Crystal	Space group	Case	lab value	Theory	Remark	Result
tetragonal CuPt$_{2}$Ti(110) slab	P4/mmm, #123	4.6 Å slab	-	r2SCAN+SOC	-	computed band gap 0.00 eV
Ta5W4Pd	P4/mmm	-	-	HSE06	-	computed band gap 0.00 eV
monoclinic AgCoY$_{4}$(001) slab	C2/c, #15	11.6 Å slab	-	PBEsol	-	nearest-neighbor distance averaged over all atoms 2.705 Å; vertical distance between the film's topmost and bottommost nuclei 10.87 Å; minimum interatomic distance 2.508 Å
monoclinic CuIr(100) slab	C2/m, #12	10.7 Å slab	-	vdW-DF	-	work function φ 5.19 eV
rhombohedral BiKTe$_{2}$(10-10) slab	R-3m, #166	3.9 Å slab	-	PBEsol+D3(BJ)	doubtful: it includes the strain energy of another functional's geometry	specific surface energy 0.58 J/m²
rhombohedral NiBiF$_{6}$	R-3, #148	-	-	PBEsol	doubtful	spin polarisation of the electronic states near the Fermi level 45.15 %
tetragonal Al$_{8}$Ag(001) slab	I4/mmm, #139	8.0 Å slab	-	r2SCAN+SOC	-	density of electronic states g(E) within roughly 0.2 eV on either side of the Fermi level 0.447 states/eV per atom
rhombohedral ordered Sr$_{2}$NBr$_{0.5}$I$_{0.5}$	R-3m, #166	$\mathrm{C_{N}}$, on 1 of 8 sublattice sites	-	r²SCAN	doubtful: differences from other cells or methods may come from unequal k-meshes, smearings or other settings	maximum spin magnetic moment on a single atom 0.656 μ_B
TaRh2Al	I4/mmm	(100) surface, 4.0 Å film	-	LDA	doubtful: it includes the strain energy of another functional's geometry	specific surface energy 2.62 J/m²
monoclinic SrGeV$_{2}$O$_{8}$(100) slab	C2/m, #12	8.4 Å slab	-	PBEsol	-	specific surface energy 1.75 J/m²
rhombohedral InSc$_{2}$S(11-20) slab	R3m, #160	5.3 Å slab	-	r2SCAN+SOC	-	density of electronic states g(E) within roughly 0.2 eV on either side of the Fermi level 0.751 states/eV per atom
triclinic AlTiBr$_{2}$Cl$_{4}$	P-1, #2	-	-	MACE-MPA-0 (machine-learned potential)	-	volume per atom 24.4 Å^3/atom
tetragonal Al$_{3}$ZnAg$_{4}$Ca$_{2}$	P-4m2, #115	$\mathrm{Li_{Ag}}$ (site 3 of 3), on 1 of 16 sublattice sites	-	PBEsol	-	density of electronic states g(E) within roughly 0.4 eV on either side of the Fermi level 0.494 states/eV per atom
hexagonal CoZr$_{3}$Hf$_{3}$Sb$_{2}$	P-62m, #189	$\mathrm{Sc_{Hf}}$, with 11.1% scandium	-	r²SCAN	-	density of electronic states g(E) within roughly 0.4 eV on either side of the Fermi level 0.788 states/eV per atom
monoclinic La$_{6}$GeTe$_{5}$(010) slab	C2/m, #12	13.5 Å slab	-	HSE06	doubtful: it includes the strain energy of another functional's geometry	specific surface energy 0.64 J/m²
hexagonal In$_{2}$Pd$_{3}$La	P6$_{3}$/mmc, #194	$\mathrm{Cd_{In}}$, with 25% cadmium	-	r²SCAN	-	density of electronic states g(E) within roughly 0.4 eV on either side of the Fermi level 0.490 states/eV per atom
orthorhombic Rh$_{4}$Ir$_{5}$CoLa$_{2}$	Immm, #71	-	-	PBEsol	-	E$_{form}$ -0.27 eV/atom
triclinic AsNbO$_{4}$	P-1, #2	$\mathrm{Ni_{As}}$, on 1 of 6 sublattice sites	-	r2SCAN+rVV10	doubtful: this method may have relaxed the cell to another structure than the given one	lattice parameter along the a axis 5.067 Å; lattice constant b 5.190 Å; cell length c 6.022 Å; average nearest-neighbor distance at the 3-coordinate dopant site 1.959 Å; lattice volume change on a per-atom basis -10.20 %
SbNS	P21/c	-	-	r2SCAN+D3(BJ)	doubtful: it includes the strain energy of another functional's geometry	E$_{form}$ -0.13 eV/atom
MnNi3	P63/mmc	(0001) surface, 8.1 Å film	-	r²SCAN	-	specific surface energy 2.10 J/m²
monoclinic ZnRuCa	C2/m, #12	$\mathrm{Zr_{Ca}}$, on 1 of 12 sublattice sites	-	r2SCAN+SOC	-	density of electronic states g(E) within roughly 0.4 eV on either side of the Fermi level 0.628 states/eV per atom
hexagonal Zr$_{2}$N$_{2}$Te(11-20) slab	P6$_{3}$/mmc, #194	3.7 Å slab	-	HSE06	-	electron affinity (EA) 4.35 eV
tetragonal LaMg$_{2}$Si$_{2}$	I4/mmm, #139	neutral $\mathrm{La_{Mg}}$, 25-atom supercell, referenced to the pure elements	-	HSE06	doubtful: it includes the strain energy of another functional's geometry	E$_{form}$ 0.83 eV
cubic ReO3	Pm-3m	-	-	HSE06	-	density of electronic states g(E) within roughly 0.4 eV on either side of the Fermi level 0.203 states/eV per atom
Cu2HfSeS2	P21/m	-	-	r²SCAN	-	E$_{form}$ -0.97 eV/atom
monoclinic BiSn$_{2}$SbSeS$_{4}$	Cm, #8	-	-	r²SCAN	-	average distance between Se and its 4 nearest neighbours 2.919 Å; average distance between S and its 4 nearest neighbours 2.824 Å
monoclinic Cd$_{2}$OS(010) slab	Cm, #8	3.9 Å slab	-	HSE06	-	computed band gap 2.99 eV
tetragonal Pd$_{2}$SrGe$_{2}$(100) slab	I4/mmm, #139	6.6 Å slab	-	optB88-vdW	doubtful: it includes the strain energy of another functional's geometry	specific surface energy 1.01 J/m²
tetragonal Pt$_{3}$RuY$_{4}$	P4/mmm, #123	$\mathrm{La_{Y}}$ (14-fold site), on 1 of 16 sublattice sites	-	HSE06	-	density of electronic states g(E) within roughly 0.4 eV on either side of the Fermi level 0.361 states/eV per atom
orthorhombic Al$_{3}$Ni$_{2}$Co$_{6}$Rh	Fmmm, #69	neutral $\mathrm{V_{Al}}$ (next to 8 Co, 3 Ni and 1 Rh), cell size N$_{atoms}$ = 36	-	r²SCAN	-	density of electronic states g(E) within roughly 0.4 eV on either side of the Fermi level 0.729 states/eV per atom; spin polarisation of the electronic states near the Fermi level -55.83 %; total magnetic moment per cell 35.61 μ_B; maximum spin magnetic moment on a single atom 1.989 μ_B
monoclinic RuMgO$_{4}$(001) slab	P2$_{1}$/c, #14	10.0 Å slab	-	SevenNet-l3i5 (machine-learned potential)	-	specific surface energy 0.79 J/m²
hexagonal HfN	P6$_{3}$/mmc, #194	-	HfN (Fm-3m): volume 11.53 Å³/atom (diffraction)	r²SCAN	-	volume per atom 11.6 Å^3/atom